{"formula": "YNaF4", "sg": "R-3m", "case": "Sc_Y, 1/4 substitution", "xc": "LDA", "substitution energy E_sub [eV]": 0.8}
{"formula": "(010)-oriented Al4Co3 surface", "sg": "Cm", "case": "5.4 Å slab", "xc": "LDA", "average DOS within approximately ±0.2 eV of the Fermi level [states/eV per atom]": 1.150}
{"formula": "Ni2Si", "sg": "Fm-3m", "case": "V_Si^0, Ni-rich environment, 24 atoms per supercell", "xc": "RPBE", "remark": "doubtful: it includes the strain energy of another functional's geometry", "E_f [eV]": 1.1}
{"formula": "Ti2CN", "sg": "P4/mmm", "xc": "r²SCAN+rVV10", "calculated electronic band gap [eV]": 0.0}
{"formula": "InGaAl2P4", "sg": "Pm", "case": "Pb substituting for In, 1 in 4", "xc": "revPBE+D3(BJ)", "remark": "doubtful: it includes the strain energy of another functional's geometry", "substitution energy E_sub [eV]": 1.7}
{"formula": "(11-20)-oriented AlGaInAs3 surface", "sg": "P3m1", "case": "6.2 Å slab", "xc": "PBEsol", "IP [eV]": 5.1}
{"formula": "HgCd2S3", "sg": "P3m1", "case": "Cu_Hg, 1/4 substitution", "xc": "PBE", "cell parameter a [angstrom]": 4.155, "c-axis length [angstrom]": 10.18, "mean distance between the dopant and its 4 nearest neighbours [angstrom]": 2.336, "relative change in mean atomic volume [%]": -3.436}
{"formula": "Cd4Se3S", "sg": "P-43m", "xc": "PBEsol", "hole conductivity effective mass (directional harmonic mean) [m₀]": 0.155, "G_Hill [GPa]": 15.77, "Young's modulus (Voigt–Reuss–Hill average) [GPa]": 43.14, "alloy formation enthalpy from the F-43m parent compounds CdSe and CdS [meV atom⁻¹]": 4.107, "VRH Poisson's ratio": 0.368, "polycrystalline longitudinal elastic wave velocity v_l [km/s]": 3.716}
{"formula": "Ti6CN5", "sg": "P2/m", "xc": "LDA", "average DOS within approximately ±0.4 eV of the Fermi level [states/eV per atom]": 0.396}
{"formula": "Al2Ga3In3N8", "sg": "Pm", "xc": "LDA", "remark": "doubtful: it includes the strain energy of another functional's geometry", "alloy formation enthalpy from the Pmc21 parent compounds Ga3AlN4 and In3AlN4 [meV atom⁻¹]": 17.28}
{"formula": "ZnCdSiO4", "sg": "I212121", "case": "In_Si, 1/4 substitution", "xc": "PBEsol", "cell parameter a [angstrom]": 6.954, "cell length b [angstrom]": 7.161, "c-axis length [angstrom]": 7.381, "mean distance between the dopant and its 4 nearest neighbours [angstrom]": 2.046, "relative change in mean atomic volume [%]": 4.700}
{"formula": "CsHgBr3", "sg": "Pm-3m", "xc": "PET-OMat-S (machine-learned potential)", "volume [Å^3/atom]": 37, "experiment": "volume 38.42 Å³/atom (diffraction)"}